DFT results

According to r2SCAN+rVV10, Rb4N5S2(N3) (space group Pmm2) has a mass density of 2.71 g/cm^3, an energy relative to competing phases of 198 meV atom⁻¹ and a cohesive energy of 3.77 eV per atom. At the r2SCAN level, CrNiB (space group Pnma) shows a net magnetization of 0.00 μB per atom. According to r2SCAN with independent particles and G0W0's gap, at long wavelengths, MoSi2P4 (space group P63/mmc) (gap: G0W0, wavelength: 808, thickness: 500) has an index of refraction n(λ → ∞) at the independent-particle level of 3.50 and a long-wavelength birefringence in the independent-particle approximation of 0.468. According to HSEsol, zinc phosphorus trisulfide (Zn₂P₂S₆) (space group C2/m) has a volume of 20.2 A^3/atom. At the r2SCAN level, Lu₂Ni₈Be₉ (space group R-3m) shows a modulus of elasticity in shear of 70.1 GPa and a modulus of elasticity in tension of 182 GPa. At the r2SCAN+rVV10 level, Ni₂Ta₆C₃S₆ (space group P-3m1) shows a calculated band gap of 0.00 eV. At the PBEsol, fully quasi-harmonic level, EuTiNb₂N₄ (space group P-3m1) shows a fully quasi-harmonic average linear thermal expansivity at 300 K using the PBEsol functional of 6.6 ×10⁻⁶ K⁻¹. According to r2SCAN, Rb2B11C (space group P4mm) has a mass density of 3.34 g/cm^3, a cohesive energy of 5.58 eV per atom and a total DOS at the Fermi energy of 0.14 per eV per atom. At the PBE level, GdFeF₆ (space group Fm-3m) shows a volume of 18.4 A^3/atom. According to HSE06+D3, FeF₃·2H₂O (space group C2/m) has a net magnetization of 0.00 μB per atom. According to r2SCAN, Sc2TaCu2P4 (space group P-3m1) has a modulus of elasticity in shear of 74 GPa and a modulus of elasticity in tension of 185 GPa. At the r2SCAN level, perovskite CeLuO₃ (remark: the magnetic order is undecided) shows a net magnetization of 0.20 μB per atom. According to r2SCAN, ZrTi2Fe3 (space group P63/mmc) has a volume of 15.2 A^3/atom. At the rev-vdW-DF2 level, LuOCl (space group R-3m) shows an energy per unit area required to peel a layer from the bulk of 12.7 meV/Å². When Sn2S3 (Pnma) is measured, the density is 4.806 g/cm³ (ottemannite, calculated from X-ray cell). According to r2SCAN+rVV10, ottemannite tin sesquisulfide has a mass density of 4.67 g/cm^3, an energy relative to competing phases of -1 meV atom⁻¹ and a cohesive energy of 3.75 eV per atom. At the PBEsol level, YPtGe (space group Imm2) shows a net magnetization of 0.00 μB per atom. According to r2SCAN0, LiHB₂O₄ (space group P1) has a volume of 7.0 A^3/atom. As measured, CoSn(BO3)2 (R-3) has a saturation moment per atom of 0.213 μB (powder, in a saturating field, 1.8 K, saturation magnetization in fields up to 14 T). According to r2SCAN+U, CoSn(BO₃)₂ (space group R-3) (remark: the magnetic order is undecided) has a highest magnetic moment on any atom of 2.66 μ_B, a spontaneous magnetization of 0.36 T and a ferromagnetic stabilization energy relative to the lowest competing magnetic order of 0.0 meV per magnetic atom. At the r2SCAN level, LuFe3Co2 (space group P6/mmm) shows a formation energy of -0.11 eV per atom. According to PBE, cubic antiperovskite Ca₃SiO has a mass density of 2.60 g/cm^3, an energy relative to competing phases of -13 meV atom⁻¹, a cohesive energy of 4.15 eV per atom and a total DOS at the Fermi energy of 0.00 per eV per atom. According to r2SCAN+U, K₅V₁₀O₄F₁₇ (space group Cmmm) has a volume of 13.3 A^3/atom. At the r2SCAN level, CuCdVO4 (space group Cmcm) shows a net magnetization of 0.00 μB per atom. According to r2SCAN+U, Mn₅CCl₆ (space group F-43m) has a volume of 25.7 A^3/atom. At the PBEsol with Hubbard-I f levels level, UCoC₂ (space group P4/nmm) shows a calculated electronic gap E_g in the Hubbard-I treatment, where it is closed or a 4f state defines it of 0.0 eV. According to r2SCAN+rVV10, CoH₃AsO₆ (space group P2₁) (remark: the magnetic order is undecided) has a highest magnetic moment on any atom of 0.65 μ_B, a spontaneous magnetization of 0.00 T and a ferromagnetic stabilization energy relative to the lowest competing magnetic order of 0.0 meV per magnetic atom. As measured, BaFeF4 (Cmc21) has an ordered moment of 4.2 μB (for Fe). According to r2SCAN, BaFeF₄ (space group Cmc2₁) has a highest magnetic moment on any atom of 3.36 μ_B, a spontaneous magnetization of 0.00 T and a ferromagnetic stabilization energy relative to the lowest competing magnetic order of -31 meV per magnetic atom. At the r2SCAN+rVV10 level, CsTaSe₃ (space group Pna2₁) shows a net magnetization of 0.00 μB per atom. At the r2SCAN level, ReNi₂Os (space group Pmmn) shows a bulk modulus K of 321 GPa. According to r2SCAN+rVV10, Na2OsF6 (space group P-31m) has a calculated band gap of 0.68 eV. According to r2SCAN, NaBa2ReO6 (space group Fm-3m) has a formation energy of -2.55 eV per atom. According to PBE, LuGeF₅ (space group P2₁) has a volume of 15.9 A^3/atom. According to r2SCAN+rVV10, HfSe3 (space group P21/m) has a mass density of 7.30 g/cm^3, an energy relative to competing phases of -14 meV atom⁻¹ and a cohesive energy of 4.87 eV per atom.